La3AcH8 in Pm-3m was studied in DFT (r2SCAN), where its La 5d electron count per atom (filled states) equals 2.0, its La 5d-band center vs. EF (occupied states) equals -2.78 eV, its La 4f electron count per atom (filled states) equals 0.1, its La 4f-band center vs. EF (occupied states) equals -2.87 eV, its Ac 6d electron count per atom (filled states) equals 2.0 and its Ac 6d-band center vs. EF (occupied states) equals -2.79 eV.
Lu₃As₂Se in P-3m1 was studied in DFT (r2SCAN), where its average Bader volume per Lu atom equals 14.9 Å3, its average Bader volume per As atom equals 30.4 Å3 and its average Bader volume per Se atom equals 30.6 Å3.
Pd₄Sr₂LiAs₃ in P-4m2 was studied in DFT (r2SCAN), where its real part of the dielectric function at 633 nm equals -3.1 and its ε2 at 633 nm equals 10.
C₁₂H₁₇NO₅S in P-1 was studied in r²SCAN+rVV10, where its shortest H–O distance equals 1.01 Å, its shortest H–N distance equals 1.02 Å, its shortest C–H distance equals 1.08 Å, its shortest C–O distance equals 1.21 Å, its first-neighbor distance r(C–C) equals 1.38 Å and its shortest O–S distance equals 1.45 Å.
Within DFT (r2SCAN), Ni₂Fe₃ in P4/mmm is found to have a 3d-projected local density of states at the Fermi level per eV per iron atom of 0.67 and a 3d-projected local density of states at the Fermi level per eV per nickel atom of 0.40.
Within r²SCAN+rVV10, C₁₈H₁₂F₄I₂N₂ in P-1 is found to have a distance to the convex hull of 343 meV atom⁻¹, an atomisation energy per atom of 4.99 eV atom⁻¹, a ρ of 2.22 g/cm3 and a DFT+SOC formation energy of -0.176 eV atom⁻¹.
CaMgMnO4F in C2/c was studied in r²SCAN+U shifted to the HSE06 gap, where its refractive index extrapolated to infinite wavelength equals 1.90, its high-frequency relative permittivity equals 3.61, its optical constant n at 589 nm equals 1.96, its Δn (long-wavelength limit) equals 0.064, its Δn at 589 nm equals 0.072 and its Abbe number (νd) equals 21.
Within DFT (r2SCAN), Sc3Ir2Ag in P4/mmm is found to have an average Bader volume per Sc atom of 10.3 Å3, an average Bader volume per Ir atom of 25.1 Å3 and an average Bader volume per Ag atom of 25.2 Å3.
Within DFT (r2SCAN), InIrLa₄ in F-43m is found to have an elastic shear modulus of 17.7 GPa, an E-modulus of 47.7 GPa, a Poisson's ratio ν of 0.35, a ρ of 7.79 g/cm3, a hydrostatic bulk modulus of 52.8 GPa and a universal anisotropic index of 0.08.
Zn₂CoLa in R3m was studied in DFT (r2SCAN), where its DOS at the Fermi level equals 0.62 per eV per atom.
Nb2Rh9Cu in P4/mmm was studied in DFT (r2SCAN), where its abs(CQ) for Cu equals 4.06 MHz and its highest nuclear quadrupole resonance frequency of copper equals 2.03 MHz.
BaB₂S₃O₁₃ in Pnma was studied in DFT (r2SCAN), where its C11 equals 84.8 GPa, its C12 equals 10.5 GPa, its C13 equals 15.2 GPa, its C22 equals 58.9 GPa, its C23 equals 4.6 GPa and its C33 equals 133 GPa.
Within r²SCAN+rVV10, C₉H₁₁BrN₂O₃ in P-1 is found to have an electron effective mass me* at 10° to [11−1] of 6.5 mₑ and an electron effective mass me* at 6° to [111] of 14 mₑ.
PtEuGe in P2₁3 was studied in DFT (r2SCAN), where its heat of formation equals -1.02 eV atom⁻¹.
Within DFT (r2SCAN), Mn₂CrB₄ in Immm is found to have a ρλ figure of merit along the worst transport axis of 15.7 ×10⁻¹⁶ Ω m² and a spin polarization P of the electric current of -3 %.
Within r²SCAN+rVV10 shifted to the HSE06 gap, NpTlS₂F in P2₁/m is found to have a refractive index extrapolated to infinite wavelength of 2.36, a high-frequency relative permittivity of 5.56, an optical constant n at 589 nm of 2.63, a Δn (long-wavelength limit) of 0.357, a Δn at 589 nm of 0.579 and a photon energy at which the direct absorption coefficient reaches 1 μm⁻¹ of 2.22 eV.
Al₂GaN₃ in Cc was studied in hybrid DFT (HSE06), where its calculated minimum direct band gap equals 4.64 eV and its calculated band gap with SOC equals 4.55 eV. When Al2GaN3 (alloy, P63mc) is measured, the band gap is 4.87 eV (film, optical transmittance and reflectance).
Within DFT (r2SCAN), AlCu₆Sc in Pm-3 is found to have an EFG tensor eigenvalue Vzz for Sc of 0.00 ×10²¹ V/m², an EFG tensor eigenvalue Vzz for Cu of -4.88 ×10²¹ V/m², an asymmetry parameter η of the Cu EFG tensor of 0.79, an abs(CQ) for Cu of 26.0 MHz, a highest nuclear quadrupole resonance frequency of copper of 14.3 MHz and an EFG tensor eigenvalue Vzz for Al of 0.00 ×10²¹ V/m².
Within r²SCAN+rVV10, C₃₀H₁₄F₁₀ in P-1 is found to have a volume of 10.0 Å³/atom.
Within DFT (r2SCAN), HfScMgS₄ in Imma is found to have an imaginary part of the dielectric constant due to interband transitions at 3 eV of 0.97 and an imaginary part of the dielectric constant due to interband transitions at 5 eV of 3.7.
NaBaYB₂O₆ in R-3 was studied in hybrid DFT (HSE06), where its calculated minimum direct band gap equals 5.63 eV and its calculated band gap with SOC equals 5.63 eV.
Within DFT (r2SCAN), AlPtIrMn in I-4m2 is found to have an imaginary part of the dielectric constant due to interband transitions at 3 eV of 16 and an imaginary part of the dielectric constant due to interband transitions at 5 eV of 8.2.
Co₄Hf₃Sc in Pmmm was studied in DFT (r2SCAN), where its normalized volume derivative of the magnetic moment, (V/M)(dM/dV) equals 1.51 and its hydrostatic bulk modulus equals 142 GPa.
Within r²SCAN+rVV10 shifted to the HSE06 gap, Mg2PoSe in I-42d is found to have a refractive index for 589 nm light polarised normal to the c axis of 2.51 and a RI at 589 nm (along c) of 2.54.